First-principles data

CuTaSn (space group P63/mmc); TM (remark: doubtful: it includes the strain energy of another functional's geometry); heat of formation: 0.02 eV/atom
Sn2Ge2S3Te (space group Pm); rev-vdW-DF2; bulk elastic modulus: 28 GPa
HfTa2NbC4 (space group #47); DFT-PBEsol; heat of formation: -0.77 eV/atom
Rb2Li2ThO4 (space group #12); hybrid DFT (HSE06); theoretical band-gap energy: 4.99 eV
AlNiCu (space group P4mm); DFT-PBEsol; DOS near E_F (about ±0.2 eV): 0.504 states/eV per atom; elastic tensor component C11: 159.7 GPa; elastic tensor component C12: 174.9 GPa; elastic tensor component C13: 136.9 GPa; elastic tensor component C33: 215.2 GPa; elastic tensor component C44: 112.0 GPa
SnGe2C (space group #160); DFT (LDA); elastic tensor component C33: 229.7 GPa; elastic tensor component C44: 56.15 GPa; Poisson's ratio (Voigt–Reuss–Hill average): 0.216; empirical-model Hv: 10.25 GPa; speed of sound (longitudinal, polycrystalline): 5.481 km/s; aggregate shear-wave velocity V_S: 3.300 km/s
A15 Nb3Au; DFT (r2SCAN); DOS near E_F (about ±0.2 eV): 1.432 states/eV per atom; Hill-averaged shear modulus G_H: 66.10 GPa; E_VRH: 178.1 GPa; elastic tensor component C11: 355.4 GPa; elastic tensor component C12: 113.6 GPa; elastic tensor component C44: 43.06 GPa
GaVO4 (gallium vanadate) (space group #63); PBEsol+U; hole eff. mass (directional harmonic avg.): 1.756 m0
Ti6BAs2 (space group P-62m); hybrid DFT (HSE06); DOS near E_F (about ±0.2 eV): 0.254 states/eV per atom; Hill-averaged shear modulus G_H: 112.7 GPa; E_VRH: 274.4 GPa; elastic tensor component C11: 329.8 GPa; elastic tensor component C12: 98.56 GPa; elastic tensor component C13: 93.82 GPa
InAl2NAs2 (space group #8), at 4 GPa; r2SCAN+SOC; V/N: 18.6 Å³ per atom
GaAlB2P4 (space group #8); AFQMC; cohesive energy: 4.476 eV/atom
InSnSe3 (space group #162); rVV10; DOS near E_F (about ±0.2 eV): 0.085 states/eV per atom; Hill-averaged shear modulus G_H: 10.17 GPa; E_VRH: 27.40 GPa; elastic tensor component C11: 76.13 GPa; elastic tensor component C12: 28.79 GPa; elastic tensor component C13: 13.20 GPa
NaLi2I3Br6 (space group C2/m); hybrid DFT (HSE06); theoretical band-gap energy: 2.09 eV
ScCd2BiO6 (space group R3); DFT-PBEsol; Debye temperature (elastic): 411.6 K
Sr2PbS4 (space group #11); DFT-PBEsol; hole eff. mass (directional harmonic avg.): 0.448 m0
uzonite (tetraarsenic pentasulfide); HSE06+D3(BJ); V/N: 23.6 Å³ per atom; vs experiment: volume 25.16 Å³/atom (diffraction)